Computed values

Task: estimate the GFN1-xTB (tight binding) result for ordered Sn₀.₂₅Si₀.₂₅Ge₀.₅ (Cm) ((100) plane strained biaxially by -1%).
Answer: E_strain 1.936 meV per atom and average in-plane normal stress (+ tensile, − compressive) -1.228 GPa

Task: estimate the DFT-PBEsol result for Ag1 In1 (P4/mmm) ((100) plane strained biaxially by -1%).
Answer: volume 19.8 Å3/atom

Task: estimate the BLYP result for rocksalt lanthanum arsenide.
Answer: bulk modulus 60 GPa
In the lab, it shows a bulk modulus of 92 GPa.

Q: What does DFT-PBE give for nickel trialuminide (NiAl₃) (R3̄m) (+0.75% strain applied along the [0001] axis)?
A: The electronic DOS in a window of about ±0.2 eV centered on the Fermi energy is 0.330 states/eV per atom, the mean Fermi velocity ⟨vF⟩ is 6.598 10⁵ m/s, the E_strain is 0.379 meV per atom and the uniaxial normal stress (compression negative) is 1.123 GPa.

Q: What does MACE-MPA-0 (machine-learned potential) give for Ba2 O6 Ta1 Ti1 (P4/mmm) ((001) plane strained biaxially by -0.75%)?
A: The volume is 13.7 Å3/atom.

Q: What does vdW-DF-cx give for Ba2ZrTiO6 (Pmm2) (+1% biaxial strain in the (010) plane, other dimensions held)?
A: The electron effective mass m* is 0.71 m₀.

Task: estimate the MACE-MPA-0 (machine-learned potential) result for Co1 Ge3 Pd2 Ti3 (Amm2).
Answer: volume 15.1 Å3/atom

Task: estimate the GFN1-xTB (tight binding) result for N8 Pb1 Si5 (I4̄).
Answer: electron effective mass m* 0.94 m₀

Task: estimate the DFT-PBEsol result for Ag1 In1 O1 (Cmme) (remark: doubtful).
Answer: b 8.680 Å and lattice constant c 3.578 Å

Task: estimate the DFT-PBE result for Ca2 O9 Sr1 Ti3 (Amm2) (-3% strain applied along the [100] axis).
Answer: electron effective mass m* 0.69 m₀

Q: What does GW (G0W0@PBE) give for Cu2 Ga1 O4 Sc1 (P3̄m1)?
A: The theoretical smallest direct gap is 2.536 eV.

Q: What does GW (G0W0@PBE) give for tetragonal barium titanate?
A: The theoretical smallest direct gap is 3.723 eV.
As measured, it has a smallest direct gap of 3.05 eV (tetragonal, single crystal, 298 K, from k^2 extrapolation, optical absorption edge).

Task: estimate the r2SCAN+rVV10 result for Sr2SnGeF8 (P4mm).
Answer: lattice parameter a 4.178 Å, lattice constant c 10.13 Å, density ρ 4.871 g/cm3 and mean nearest-neighbor separation 2.204 Å

Q: What does PET-MAD-S 1.6 (machine-learned potential) give for Al1 B2 Ga1 P4 (Pmm2) (remark: doubtful: it includes the strain energy of another functional's geometry)?
A: The formation enthalpy is 0.32 eV per atom.

Task: estimate the DFT-PBE result for ordered Sn₀.₅Ge₀.₅Te (Cm).
Answer: formation enthalpy -0.18 eV per atom

Q: What does revPBE give for Al1 Fe2 Mo1 (Fm3̄m) (remark: not the ground state)?
A: The electronic DOS in a window of about ±0.2 eV centered on the Fermi energy is 0.918 states/eV per atom, the mean Fermi velocity ⟨vF⟩ is 1.757 10⁵ m/s, the degree of spin polarisation around EF is 85.18 %, the arithmetic mean of the Voigt and Reuss shear moduli is 68.24 GPa, the Young's modulus (Voigt–Reuss–Hill average) is 185.2 GPa and the stiffness matrix element C11 is 256.1 GPa.

Q: What does DFT (LDA) give for a free-standing 2D crystal of Ge2 S4 Se3 Sn2 Te1 (biaxial strain ε∥ = +0.8%)?
A: The E_strain is 1.377 meV per atom and the average in-plane stress (tensile positive) is 0.753 N/m.

Q: What does PET-OMat-S (machine-learned potential) give for Ag1 Pb3 (I4/mmm) ((100) plane strained biaxially by +1.5%)?
A: The volume is 28.4 Å3/atom.

Task: estimate the revPBE result for Ca3 Mn1 O7 Re1 (I4mm).
Answer: electronic DOS in a window of about ±0.4 eV centered on the Fermi energy 0.236 states/eV per atom, degree of spin polarisation around EF 21.60 % and max. atomic spin moment ms 2.997 Bohr magnetons

Q: What does SevenNet-l3i5+D3(BJ) (machine-learned potential) give for Y2HfTiO7 (Cm) (-1% biaxial strain in the (010) plane)?
A: The E_strain is 1.447 meV per atom and the average in-plane normal stress (+ tensile, − compressive) is -1.475 GPa.

Task: estimate the Stillinger-Weber (force field) result for ordered CdS₀.₇₅Se₀.₂₅ (P3m1) (P = 4 GPa).
Answer: volume 24.0 Å3/atom

Task: estimate the PBE0@PBE result for Ag2 Nb1 O6 Ta1 (P4/mmm).
Answer: theoretical E_gap 4.10 eV

Task: estimate the DFT-PBE result for Cd1 O3 Ta1 (Pm3̄m).
Answer: volume 13.1 Å3/atom

Task: estimate the DFT-PBE result for SrPbNb2O6 (P4/mmm) (-2% uniaxial strain along [001]).
Answer: mean strain normal to the load axis 0.519 %

Q: What does PET-MAD-S 1.6 (machine-learned potential) give for Pb1 S2 Sn1 (Cm) ((010) plane strained biaxially by -3%)?
A: The E_strain is 12.54 meV per atom and the average in-plane normal stress (+ tensile, − compressive) is -2.855 GPa.

Q: What does rev-vdW-DF2 give for boron arsenide (BAs) (P6₃/mmc) ((0001) plane strained biaxially by +0.5%)?
A: The theoretical E_gap is 0.00 eV.
In the lab, unstrained BAs (F-43m) shows a band gap of 1.8 eV (approximate value).

Task: estimate the GW (G0W0@PBE) result for lutetium tantalate (LuTaO₄) (P4̄m2) (remark: doubtful).
Answer: theoretical smallest direct gap 2.701 eV

Q: What does DFT-PBEsol give for As2 La1 Li1 V1 (Pmmm) ((100) plane strained biaxially by +3.6%)?
A: The lattice parameter a is 3.953 Å, the b is 4.274 Å, the lattice constant c is 5.937 Å, the density ρ is 5.738 g/cm3, the mean nearest-neighbor separation is 2.691 Å and the shortest As–neighbor distance in the first coordination shell is 2.525 Å.

Q: What does DFT-PBEsol give for zinc metavanadate (ZnV₂O₆) (C2) ((001)-plane biaxial strain: +2.25%, cell clamped out of plane)?
A: The E_strain is 5.513 meV per atom and the average in-plane normal stress (+ tensile, − compressive) is 2.885 GPa.

Q: What does DFT-PBE give for Ga1 In6 Se1 Te6 (R3m) ((0001)-plane biaxial strain: +2%, cell clamped out of plane)?
A: The electronic DOS in a window of about ±0.4 eV centered on the Fermi energy is 0.416 states/eV per atom.

Q: What does DFT (LDA) give for lautite (CuAsS) ((010) plane strained biaxially by +0.5%)?
A: The volume is 18.6 Å3/atom.
In experiments on unstrained CuAsS (Pnma), the volume is 19.35 Å³/atom (298 K, diffraction).

Q: What does DFT-PBEsol give for Hg1 Mn1 S2 (Cm) (at the lattice parameters of CdMnS₂)?
A: The max. atomic spin moment ms is 4.045 Bohr magnetons.